Compound & Symmetry & System & Theory & Remark & V/N [Å³/atom] & lab value \\
\hline
PbSiSnGe & No. 6 & periodic 1/1 multilayer & DFT-PBEsol & - & 29.0 & - \\
TaMo & Pm-3m & 1 + 1 superlattice & PET-OMAD-S (machine-learned potential) & - & 16.3 & - \\
Ni$_2$Cu$_2$AlIn & No. 156 & periodic 1/1 multilayer & PW91 & - & 14.1 & - \\
In$_4$AlGaAs$_4$Sb$_2$ & No. 156 & periodic 2/2 multilayer & DFT-PBEsol & - & 28.4 & - \\
NaAgCl$_2$ & No. 129 & periodic 2/2 multilayer & DFT (r2SCAN) & - & 21.5 & - \\
AgIr & No. 123 & periodic 3/3 multilayer & DFT-PBE & - & 16.0 & - \\
GaAlAs$_2$ & No. 160 & - & PET-MAD-S 1.6 (machine-learned potential) & - & 22.9 & - \\
SnPbCSi & Pm & 4 + 4 superlattice & DFT-PBEsol & - & 22.4 & - \\
InScGaAlO$_6$ & No. 146 & periodic 1/1 multilayer & MACE-MPA-0 (machine-learned potential) & - & 10.9 & - \\
Mg2SnSiO6 & R3 & - & rigid-ion Morse (force field) & - & 10.0 & - \\
C15 HfNi$_2$ & No. 227 & - & MACE-MPA-0 (machine-learned potential) & - & 13.9 & volume = 13.72 Å³/atom (diffraction) \\
HfTiGe$_2$ & No. 38 & - & r²SCAN+rVV10 & doubtful & 17.2 & - \\